Simulation summary

formula & space group & system & experiment & functional & remark & result \\
\hline
Mn$_3$PdB$_2$ & Fmm2, No. 42 & - & - & DFT (PBEsol) & - & net magnetic moment μ 0.70 Bohr magnetons per atom \\
PtGe (platinum monogermanide) & C2/m, No. 12 & at 2 GPa & - & PET-MAD-S 1.6 (machine-learned potential) & without LO-TO splitting & maximum zone-center phonon frequency (no LO-TO splitting) 285 cm^-1 \\
In2Te & C2/m & - & - & SOGGA & - & V/N 28.6 Å³/atom \\
Mg$_2$B$_3$ & C2/m, No. 12 & - & - & MACE-MPA-0 (machine-learned potential) & - & largest normal-mode wavenumber at the simulation cell's Brillouin-zone center 1199 cm^-1 \\
SnB$_2$TiS$_6$ & R$\bar{3}$, No. 148 & +1% biaxial strain in the (0001) plane, other dimensions held & - & HSE06 hybrid DFT & - & calculated band gap E$_g$ 1.12 eV \\
ordered Mg$_{0.2}$Zn$_{0.8}$Se$_{0.8}$Te$_{0.2}$ & Cm, No. 8 & - & - & r2SCAN meta-GGA & - & electron effective mass m* 0.14 m_0 \\
ordered Y$_2$NBr$_{1.5}$Cl$_{1.5}$ & Cm, No. 8 & - & - & DFT-LDA & - & alloy formation enthalpy from the C2/m parent compounds Y$_2$NCl$_3$ and Y$_2$NBr$_3$ 0.299 meV atom⁻¹ \\
C$_2$F$_6$O$_3$ & P$\bar{1}$, No. 2 & at 6 GPa & - & rVV10 & - & lowest Γ-point phonon frequency excluding acoustic modes (imaginary reported as negative) 63.55 cm^-1 \\
In$_2$Ba$_3$O$_6$ & I4/mmm, No. 139 & - & - & r2SCAN meta-GGA & - & lowest Γ-point phonon frequency excluding acoustic modes (imaginary reported as negative) 59.88 cm^-1; orientation-averaged phonon thermal conductivity at 300 K 2.448 W/m·K; κ$_L$ perpendicular to c at 300 K 2.668 W/m·K; lattice thermal conductivity κ$_L$ along c at 300 K 2.008 W/m·K; average lattice thermal conductivity of the isotopically pure crystal at 300 K 2.450 W/m·K \\
Zr2Ni2Sn & Cmmm & - & - & DFT (PBEsol) & without LO-TO splitting & maximum zone-center phonon frequency (no LO-TO splitting) 258 cm^-1 \\
RbLiZnO2 & P3m1 & - & - & r2SCAN meta-GGA & doubtful & hole effective mass (harmonic mean over directions) 1.487 m_0 \\
MnAuCsTe$_2$ & Cmme, No. 67 & - & - & HSE06 hybrid DFT & not the ground state; without LO-TO splitting & maximum zone-center phonon frequency (no LO-TO splitting) 201 cm^-1 \\
Ni$_5$Pt & Cmmm, No. 65 & - & - & HSE06 hybrid DFT & - & enthalpy of formation -0.16 eV per atom \\
Au$_2$RaCl$_6$ & Immm, No. 71 & - & - & r2SCAN meta-GGA & - & bulk modulus B 31 GPa \\
SiC & Cmmm & at 4 GPa & SiC (R3m) at ambient pressure: volume = 10.36 Å³/atom (diffraction) & DFT-LDA & - & V/N 13.7 Å³/atom \\
CaHN & Ama2 & - & - & SOGGA & - & V/N 10.7 Å³/atom \\
CdI2-type tin diselenide & - & +1.5% uniaxial strain along [11-20] & - & r²SCAN+D3(BJ) & without LO-TO splitting & maximum zone-center phonon frequency (no LO-TO splitting) 248 cm^-1 \\
MgLaAuGa & F-43m & - & - & WC & doubtful & DOS near E$_F$ (about ±0.2 eV) 0.477 states/eV per atom \\
Be$_4$Te$_3$O & P$\bar{4}$3m, No. 215 & - & - & r2SCAN meta-GGA & - & crystallographic density D$_x$ 5.080 g/cm³; average nearest-neighbor distance 2.048 Å; unit-cell edge length a 5.219 Å; average distance between Te and its 4 nearest neighbours 2.448 Å; average distance between O and its 4 nearest neighbours 1.808 Å \\
SnAg$_5$ & P$\bar{6}$2m, No. 189 & +1% biaxial strain in the (0001) plane & - & vdW-DF-cx & - & DOS near E$_F$ (about ±0.2 eV) 0.322 states/eV per atom \\
ordered CaHf$_{0.5}$Ti$_{0.5}$Sb$_2$ & P2/m, No. 10 & - & - & MACE-MPA-0 (machine-learned potential) & - & enthalpy of formation -0.68 eV per atom \\
NaAlO$_2$ (sodium aluminate) & I$\bar{4}$2d, No. 122 & - & - & MACE-MPA-0+D3(BJ) (machine-learned potential) & - & V/N 12.3 Å³/atom \\
AlW$_3$ & Pm$\bar{3}$n, No. 223 & - & - & rSCAN & - & V/N 15.1 Å³/atom \\
ZnCu$_2$Au & P4/mmm, No. 123 & - & - & r2SCAN meta-GGA & - & basal-plane ρλ 7.820 10⁻¹⁶ Ω m²; c-axis resistivity scaling figure of merit (ρ$_{0λ}$) 8.200 10⁻¹⁶ Ω m² \\
K$_2$TeI$_6$ (potassium hexaiodotellurate) & Fm$\bar{3}$m, No. 225 & - & - & AM05 & - & V/N 44.1 Å³/atom \\
Al$_2$CuPtAg$_2$ & C2, No. 5 & - & - & HSE06 hybrid DFT & - & enthalpy of formation -0.37 eV per atom \\
Sn$_2$Pr$_2$O$_5$S$_2$ & I4/mmm, No. 139 & on the lattice of Pr2Ti2O5S2 & - & HSE06 hybrid DFT & - & net magnetic moment μ 0.36 Bohr magnetons per atom \\
plattnerite (lead dioxide) & - & -2.4% biaxial strain in the (100) plane & unstrained PbO2 (P42/mnm): volume = 13.87 Å³/atom (diffraction) & vdW-DF3-opt1 & - & V/N 14.2 Å³/atom \\
Mg3Cu3In & R-3m & on the lattice of Mg3Rh3In & - & HSE06 hybrid DFT & doubtful & DOS near E$_F$ (about ±0.2 eV) 0.304 states/eV per atom \\
ZrHfCS & R3m, No. 160 & - & - & HSEsol+SOC & - & calculated band gap E$_g$ 0.00 eV \\
CsRbO & F$\bar{4}$3m, No. 216 & - & - & vdW-DF-cx & - & enthalpy of formation -1.28 eV per atom \\
MoPd3 & P63/mmc & - & - & r2SCAN meta-GGA & doubtful & crystallographic density D$_x$ 11.59 g/cm³ \\